LaTa2Ru3 (P4/mmm, #123) | DFT (PBEsol) | calculated band-gap energy: 0.0 eV
Hf3Si3N8 (R-3m, #166) | DFT (PBEsol) | Debye temperature derived from elastic moduli: 519.9 K
MgWRh2 (P4/mmm, #123) | hybrid DFT (HSE06) | B0: 186 GPa
Zr2Cu3 (P4/nmm, #129) | vdW-DF-cx | calculated band-gap energy: 0.0 eV
Mg2GeO4 (Fddd) | DFT (PBEsol) | CBM effective mass: 0.33 m₀
BaCaMg2In2 (P-3m1, #164) | hybrid DFT (HSE06) | electronic density of states near the Fermi level (within about 0.2 eV): 0.408 states/eV per atom | modulus of rigidity (Hill average): 22.13 GPa | aggregate Young's modulus Y (VRH): 53.51 GPa | C11: 75.55 GPa | C12: 17.40 GPa | C13: 12.47 GPa
Ni5Ag (P4/mmm, #123) | MACE-MPA-0 (machine-learned potential) | B0: 170 GPa
MgCd2S3 (P-3m1), +4.5% biaxial strain in the (0001) plane | r²SCAN+D3(BJ) | low-frequency dielectric constant: 30
Ta2Au (Fmmm, #69), same cell size and shape as Ta2Pd | DFT (r2SCAN) | ⟨dNN⟩: 2.804 angstrom | ⟨d⟩ from the Au site to its 12 NNs: 2.881 angstrom
Sc2AlP (Cmcm, #63) | DFT (r2SCAN) | ΔEf: -1.0 eV atom⁻¹
zinc blende CdSe, under biaxial strain of -1% in the (110) plane | PET-OMat-S (machine-learned potential) | mean atomic volume: 30 Å³/atom; vs expt.: unstrained CdSe (P63mc): volume 28.05 Å³/atom (diffraction)
Sc2PdLi (Immm, #71) | hybrid DFT (HSE06) | mean atomic volume: 18 Å³/atom
In2Ga2As3P (C2, #5) | hybrid DFT (HSE06) | mean atomic volume: 25 Å³/atom
TiNH (F-43m, #216) | HSE12 | lowest optical-branch frequency at the BZ center (negative for an imaginary mode): 126.6 1/cm
Y2LaInO (P4/mmm, #123) | SevenNet-l3i5 (machine-learned potential) | C44: 24.22 GPa | ν_VRH: 0.348 | longitudinal wave velocity of the polycrystalline aggregate: 4.402 km/s | isotropic aggregate VS: 2.127 km/s | Debye temperature derived from elastic moduli: 248.6 K
Pt3TeS2Se3 (Cm, #8), -1% [010] uniaxial strain | r²SCAN+D3(BJ) (remark: without LO-TO splitting) | highest optical phonon frequency at Γ: 324 1/cm